DFT-PBEsol predicts that 211 MAX phase AlZr2C has a lattice constant a of 3.289 Å, a lattice constant c of 14.52 Å, a density of 5.406 g/cm³, a mean distance to the nearest neighbour of 2.467 Å and a shortest distance between two atoms of 2.276 Å. As measured, AlZr2C (P63/mmc) has a = 3.32, c = 14.56 Å and a density of 5.3 g/cm³ (theoretical density from lattice parameters).
HSE06@PBE predicts that F on the O site in PdLi2O2 in Immm, No. 71 (1-in-18 replacement) has a calculated gap between filled and empty levels of 1.109 eV, a net spin moment of the cell of 1 μB and a largest spin moment on one atom of 0.295 μB.
DFT (LDA) gives a neutral Nb vacancy in NbW2Mo2 in I4mm (25-atom cell) a density of states within about 0.4 eV of the Fermi level of 0.625 states/eV per atom.
LAK predicts that CsKPb2Br6 in Amm2 (remark: doubtful: it includes the strain energy of another functional's geometry) has an energy of mixing from CsPbBr3 and KPbBr3 in the Amm2 structure of 3.899 meV/atom.
DFT (LDA) predicts that the (010) facet of Y2InSc2N5 in Immm, No. 71 (7.0 Å thick) has an ionization energy of 4.05 eV.
MACE-MPA-0 (machine-learned potential) gives HfSiTe in P4/nmm a volume of 21.9 Å³/atom. Experiment gives it a volume of 21.84 Å³/atom (diffraction).
CHGNet 0.3.0 (machine-learned potential) gives VMnO3 in R3c, No. 161 a highest zone-centre vibration of the computed cell of 493.0 cm⁻¹.
PET-MAD-S 1.6+D3(BJ) (machine-learned potential) predicts that Mg on the Li site in LiNa2SbO4 in P-6m2, No. 187 (ε_biaxial = -1%, strain plane (0001) in the ordered-cell basis, doping level 1/4) has a substitution energy of -2.41 eV.
WC predicts that GaAl3Ag4O8 in R-3m, No. 166 has an energy of formation of -1.85 eV/atom.
DFT-PBEsol gives Fe3CoNi2 in P4/mmm an energy of formation of -0.01 eV/atom.
PBE+D3(BJ) gives a sheet of PdAs2 in I4/mmm (3 layers) (remark: doubtful) a density of states within about 0.2 eV of the Fermi level of 0.409 states/eV per atom.
PBE+rVV10L predicts that the (010) facet of alpha-SnS (4.0 Å thick) has an electron affinity of 3.84 eV. In experiments on SnS (Pnma), the electron affinity is 3.65 eV (single crystal, 300 K, XPS and IPES).
DFT-PBE gives the (100) facet of cementite (Fe3C) in Pnma, No. 62 (10.0 Å thick) a net moment of 1.51 μB/atom.
PET-OMAD-S (machine-learned potential) gives LiB2C4 in Amm2, No. 38 a shear modulus (Hill average) of 77.30 GPa and a Young's modulus (Hill average) of 188.5 GPa.
DFT-PBE gives Ga on the Al site (site 5 of 5) in Al10MoW in P312, No. 149 (1-in-30 replacement) a substitution energy of 0.25 eV.
DFT-PBE predicts that AlCu in P4/mmm has a density of states within about 0.4 eV of the Fermi level of 0.292 states/eV per atom.
DFT (LDA) gives the (11-20) facet of CoIr in R-3m, No. 166 (6.5 Å thick) a mean distance to the nearest neighbour of 2.459 Å, a distance between the film's outermost nuclei of 5.060 Å and a shortest distance between two atoms of 2.416 Å.
DFT-r2SCAN predicts that the (100) facet of FeB-type HfSi (10.3 Å thick) has a work function of 2.70 eV.
WC predicts that the (110) facet of zinc-blende CdSe in F-43m, No. 216 (8.8 Å thick) has an electron affinity of 4.44 eV. In the lab, CdSe (hexagonal, P63mc) shows an electron affinity of 4.95 eV.
DFT-r2SCAN gives ZnCaO2 in R-3m, No. 166 a lattice constant a of 3.222 Å, a lattice constant c of 30.90 Å, a density of 4.930 g/cm³, a mean distance to the nearest neighbour of 2.246 Å and a shortest distance between two atoms of 2.196 Å.
PET-OMat-S (machine-learned potential) gives In2NSb in R3m, No. 160 an energy of formation of 0.28 eV/atom.
DFT-HSE06 predicts that a sheet of FeCoO4 in P2/m (2 layers) has a largest spin moment on one atom of 2.892 μB.
DFT-r2SCAN gives B2 AuZn in Pm-3m, No. 221 a density of states within about 0.4 eV of the Fermi level of 0.220 states/eV per atom.
PET-OMat-S (machine-learned potential) predicts that FeNi in P-6m2, No. 187 has a volume of 10.4 Å³/atom. Measurements on FeNi (P4/mmm) find a volume of 11.49 Å³/atom (diffraction).
DFT-PBEsol predicts that an atomically thin sheet of CrBr3 in R-3, No. 148 (layer count 1) has a net moment of 0.75 μB/atom.
DFT-PBEsol gives the (001) facet of rock-salt NbC in Fm-3m, No. 225 (11.1 Å thick) a surface energy of 1.71 J/m2. Experimentally, NbC (Fm-3m) has a mean surface energy of 2.35 J/m².
rSCAN gives Sn on the In site in In2Pd8Se in P4/mmm, No. 123 (x_Sn = 25%) a density of states within about 0.4 eV of the Fermi level of 0.321 states/eV per atom.
DFT-PBEsol gives the (10-10) surface of NiAs-type SnCu in P63/mmc (3.6 Å film) a density of states within about 0.2 eV of the Fermi level of 0.513 states/eV per atom.
DFT-PBEsol predicts that a neutral Ge antisite on the Ti site in TiGeO4 in Cmmm, No. 65 (24-atom simulation cell, with respect to the elemental phases) has a defect formation energy of 4.39 eV.
PET-MAD-S 1.6 (machine-learned potential) predicts that Se on the C site in WNb2CN2 in P3m1, No. 156 (1-in-4 replacement) has a substitution energy of 3.48 eV.
DFT-PBEsol gives neutral interstitial Si in Si3Ge5 in P-43m, No. 215 (32-site supercell, μ_Si at the Si-rich limit) (remark: doubtful: it includes the strain energy of another functional's geometry) a defect formation energy of 3.53 eV.
Tersoff (force field) predicts that Si-I has a shear modulus (Hill average) of 57.13 GPa, a Young's modulus (Hill average) of 143.8 GPa, an elastic constant C11 of 169.3 GPa, an elastic constant C12 of 64.18 GPa, an elastic constant C44 of 60.39 GPa and a Poisson's ratio (Hill average) of 0.259. In experiments on Si (Fd-3m), the shear modulus is 64 GPa (300 K), the Young's modulus is 165 GPa, the C11 is 165.8 GPa (cubic, 298 K), the C12 is 63.9 GPa (diamond, single crystal, pure), the C44 is 79.57 GPa (single crystal, 298 K) and the Poisson's ratio is 0.28 (cubic).